Calculated properties

| Compound | Space group | System | observed | Method | Volume [Å³ per atom] |
|---|---|---|---|---|---|
| In2O3 | R3m | - | In2O3 (R-3c): volume = 12.61 Å³/atom (diffraction) | DFT-PBEsol | 13.3 |
| rutile tin(IV) oxide | - | - | volume = 11.92 Å³/atom (diffraction) | optB88-vdW | 12.7 |
| LaCuO3 | R-3c | -1.5% biaxial strain in the (10-10) plane | unstrained LaCuO3 (R-3c): volume = 11.54 Å³/atom (diffraction) | DFT-HSE06 | 11.6 |
| wurtzite zinc monoxide | - | -0.8% isotropic strain within the (10$\bar{1}$0) plane | unstrained ZnO (P63mc): volume = 11.90 Å³/atom (298 K, diffraction) | AM05 | 11.7 |
| InGa2AlN2P2 | Pm | - | - | r2SCAN+SOC | 16.4 |
| Cu$_{2}$Al$_{2}$SSe$_{3}$ | C2 | - | - | rVV10+U | 21.9 |
| PdAl$_{4}$Si | R$\bar{3}$m | - | - | PET-OMAD-S (machine-learned potential) | 17.3 |
| SrGaAlSe4 | #125 | - | - | MS-PBEl | 28.0 |
| LaScCu2Ga2 | P-3m1, trigonal | at a pressure of 3 GPa | - | DFT-HSE06 | 19.0 |
| Mn3PtAs | P-4m2 | - | - | DFT-PBEsol | 17.6 |
| SrNiAlGe$_{2}$ | I4mm | - | - | DFT-r2SCAN | 19.1 |
| GaAl$_{2}$BAs$_{4}$ | Pmm2 | - | - | BEEF-vdW | 21.2 |
| K$_{2}$PdS$_{3}$ | C2/m | - | - | DFT-PBEsol | 22.9 |
| PdCd | Pm$\bar{3}$m | - | PdCd (P4/mmm): volume = 16.64 Å³/atom (diffraction) | DFT-r2SCAN | 17.0 |
| ZrVAg | P4/nmm | - | - | DFT-PBEsol | 17.2 |
| WMoIrNi | Pmmm | - | - | DFT (LDA) | 13.6 |
| ZrPtNiZn | I-4m2 | - | - | DFT-HSE06 | 15.4 |
| Bi$_{2}$O$_{2}$Se (bismuth oxyselenide) | I4/mmm | +3% isotropic strain within the (110) plane | unstrained Bi2O2Se (I4/mmm): volume = 18.49 Å³/atom (diffraction) | DFT-HSE06 | 19.2 |
| CdZn$_{3}$SeTe$_{3}$ | Amm2 | -0.5% isotropic strain within the (010) plane | - | PET-OMAD-S (machine-learned potential) | 27.8 |
| Mg$_{3}$ZnGe$_{2}$O$_{8}$ | R$\bar{3}$m | - | - | SevenNet-l3i5 (machine-learned potential) | 10.5 |
| Li4TiSnN4 | C2/m | - | - | r2SCAN+D3(BJ)-ATM | 9.3 |
| LaLuCu2O2Se2 | P4mm | -1% biaxial strain in the (100) plane | - | r2SCAN+D4 | 16.5 |
| Zn$_{4}$TaNbN$_{6}$ | C2 | - | - | HISS | 12.3 |
| HfSSe | P3m1 | -0.8% isotropic strain within the (0001) plane | - | rVV10 | 23.9 |